Computed values

[DFT-r2SCAN] Ti3Cu3O (space group Fd-3m): volume = 12.4 Å³/atom [experimental value: volume = 12.68 Å³/atom (diffraction)]
[DFT-r2SCAN] YCrOTe2 (space group C2/m): elastic constant (C46) = 5.1 GPa
[r2SCAN+rVV10] C13H9N3O2 (space group P2_1, no. 4): electron density of states mass = 11 m_e, effective density of conduction states at 300 K = 9.3e+20 per cm³, distance to the next conduction band = 0.00 eV, hole mass = 2.1 m_e, hole density of states mass = 2.0 m_e, effective density of valence states at 300 K = 7.3e+19 per cm³
[r2SCAN+rVV10] C8H20NiO8 (space group P-1, no. 2): bulk modulus = 26 GPa
[DFT-HSE06] AgSnAsSe3 (space group P2_1/m, no. 11): computed band gap = 0.83 eV
[r2SCAN+rVV10] LiUI4Cl2 (space group C2): computed band gap = 1.11 eV
[DFT-r2SCAN] BaSc2(SeO3)4 (space group P-1, no. 2): hole mass (at 26° from the normal to the ac plane) = 1.4 m_e, hole mass (at 21° from the normal to the ab plane) = 2.8 m_e, hole mass (at 34° from a) = 5.8 m_e
[r2SCAN+U] BaSr7CoFe7O24 (space group R3m, no. 160): mean Bader basin volume (Ba) = 19.4 Å³, mean Bader basin volume (Sr) = 15.1 Å³, mean Bader basin volume (Co) = 7.0 Å³, mean Bader basin volume (Fe) = 6.7 Å³, mean Bader basin volume (O) = 11.7 Å³
[r2SCAN+rVV10] KNa2PuI6 (space group R3, no. 146): sizes of spin moments (with spin-orbit coupling, Pu) = 4.76 μB, net spin moment (with spin-orbit coupling) = 4.87 μB per formula unit
[DFT-r2SCAN] full-Heusler Ru2TiAl: colour CIELAB (L*) = 76, colour CIELAB (a*) = -1, colour CIELAB (b*) = -2, colour CIELAB (C*) = 2
[DFT-r2SCAN] MnPd7Sb2 (space group I4/mmm, no. 139): field gradient Vzz (Mn) = -0.14 ×10²¹ V/m², field gradient's asymmetry (Mn) = 0.00, quadrupole coupling size (Mn) = 1.15 MHz, highest NQR line (Mn) = 0.344 MHz, field gradient Vzz (Sb) = -7.94 ×10²¹ V/m², field gradient's asymmetry (Sb) = 0.00
[DFT-r2SCAN] La3Al4Sn2 (space group P-62m, no. 189): bulk modulus = 63 GPa